Calculated properties

compound  space group  case  functional  remark  result  measured
Al8Mn4Y  #139  neutral vacancy on the Mn sublattice, cell size N_atoms = 26  DFT-r2SCAN  -  mean radial displacement of the defect's first coordination shell (positive outward) 0.019 Å; largest displacement of a host atom 0.120 Å  -
Ni4Mg10SrBa  #12  -  SCAN+rVV10  doubtful: it includes the strain energy of another functional's geometry  energy relative to the composition-weighted average of BaMg5Ni2 and SrMg5Ni2 in their Immm forms 1.509 meV atom⁻¹  -
GaTi3C  #166  Al on the Ga site, site fraction 1/7  r2SCAN+SOC  doubtful: it includes the strain energy of another functional's geometry  ΔE_sub 0.19 eV  -
Hf4GePN2  P-6m2  -  PET-MAD-S 1.6 (machine-learned potential)  -  single-crystal elastic constant C44 166.6 GPa; ν_VRH 0.227; longitudinal sound velocity vl (polycrystalline) 5.435 km s⁻¹; transverse wave speed cT in a polycrystalline solid 3.232 km s⁻¹; Debye temperature (elastic) 432.5 K  -
VTa2O6  #12  (010)-oriented surface, 5.6 Å thick  DFT-HSE06  -  E_vac − E_CBM 2.06 eV  -
Al4Ru5Nb  #123  -  DFT-PBEsol  -  density of electronic states g(E) within roughly 0.2 eV on either side of the Fermi level 0.610 states/eV per atom  -
PtSn2Se6  #12  two-dimensional (2D) nanosheet, 1 layer thick  HISS+SOC  doubtful: this k-mesh is coarse for a metal  ionization potential (IP) 6.51 eV  -
Hf2CsBr9  #13  Cl on the Br site (site 1 of 5), 5.56% Cl doping  DFT-HSE06  -  computed widest DOS gap near the Fermi level EF 4.321 eV; computed energy gap between occupied and unoccupied states 4.321 eV  -
HgCd2Te3  #9  -  mBEEF  -  computed bandgap energy 0.47 eV  -
Pd5Si  Cmcm  neutral Pd vacancy (next to 2 Si), 36-atom cell  DFT-r2SCAN  -  density of electronic states g(E) within roughly 0.4 eV on either side of the Fermi level 0.661 states/eV per atom  -
HgK2Te2  #72  Bi on the Te site, site fraction 1/12  DFT-HSE06  -  ΔE_sub 1.86 eV  -
L21 AlCo2Nb  -  -  DFT-HSE06  -  density of electronic states g(E) within roughly 0.4 eV on either side of the Fermi level 0.301 states/eV per atom; largest on-site spin moment 1.441 μ_B  ordered moment 0.67 μB (for Co)
MoSi2-type Ti2Pd  I4/mmm  -  PBEsol+DMFT  -  highest long-lived on-site d-electron moment in the paramagnetic (PM) phase 0.111 μ_B; highest instantaneous on-site magnetic moment of the d electrons 1.664 μ_B  -
thortveitite-type scandium pyrogermanate  #12  Li on the Ge site, 25% Li doping  AM05  -  net magnetic moment of the simulation cell (spin only) 3 μ_B; largest on-site spin moment 0.703 μ_B  -
zircon-type lutetium orthovanadate  -  -  r2SCAN+rVV10  -  computed widest DOS gap near the Fermi level EF 3.318 eV; computed energy gap between occupied and unoccupied states 3.318 eV  band gap 3.87 eV (luminescence excitation spectra)
SiGeS2  #5  -  ωB97X  -  computed bandgap energy 5.32 eV  -
CuPt7  #225  Al on the Pt site (next to 12 Pt), site fraction 1/28  HSE12  -  density of electronic states g(E) within roughly 0.4 eV on either side of the Fermi level 0.658 states/eV per atom  -
MnNaRb2F6  #139  (100)-oriented surface, 5.9 Å thick  HISS  -  total magnetic moment per atom 0.40 Bohr magnetons per atom  -
In2IrO6  #136  (001)-oriented surface, 14.7 Å thick  DFT-r2SCAN  -  electron work function 4.74 eV  -
AlCd2AgTe4  #121  Bi on the Te site, site fraction 1/16  DFT-r2SCAN  -  lattice parameter along the a axis 6.472 Å; cell parameter along the c axis 12.65 Å; mean dopant-site bond length (CN = 4) 2.828 Å; volume change per atom 0.500 %  -
CoAgCu  C2/m  (100) surface, 11.9 Å film  DFT-r2SCAN  -  surface formation energy 1.51 J/m²  -
Cu4Ni5Co  #123  -  DFT-PBEsol  -  incompressibility 206 GPa  -
AgPt3  #166  (11-20)-oriented surface, 4.1 Å thick  DFT-HSE06  doubtful: it includes the strain energy of another functional's geometry  surface formation energy 1.82 J/m²  -
Ni3Pd3GeSi5  #99  -  rev-vdW-DF2  -  density of electronic states g(E) within roughly 0.4 eV on either side of the Fermi level 0.311 states/eV per atom  -
PtRu  #166  (10-11)-oriented surface, 9.3 Å thick  DFT-HSE06  doubtful: it includes the strain energy of another functional's geometry  surface formation energy 2.41 J/m²  -
Al2Ga4P3As3  #115  -  PET-MAD-S 1.6+D3(BJ) (machine-learned potential)  -  single-crystal elastic constant C44 57.59 GPa; ν_VRH 0.249; Vickers hardness HV from an empirical formula 6.704 GPa  -
Ru2B3  #194  F on the B site (6-fold site), site fraction 1/24  PET-MAD-S 1.6 (machine-learned potential)  -  ΔE_sub 1.00 eV  -
HfY4C3N2  #8  -  GAM  -  E_form -0.19 eV per atom  -
Ag9Cu  P4/m  (110) surface, 13.5 Å film  r2SCAN+D3(BJ)-ATM+SOC  -  density of electronic states g(E) within roughly 0.2 eV on either side of the Fermi level 0.275 states/eV per atom  -
Rh3IrMg4  #166  (10-10)-oriented surface, 6.3 Å thick  DFT-r2SCAN  -  electron work function 4.15 eV  -
Ti2CaSrF12  #166  -  r2SCAN+D3(BJ)-ATM  doubtful  hole effective mass (harmonic mean over directions) 3.096 m_e  -
InTi2N  #194  As on the In site, 12.5% As doping  DFT (LDA)  -  density of electronic states g(E) within roughly 0.4 eV on either side of the Fermi level 0.568 states/eV per atom  -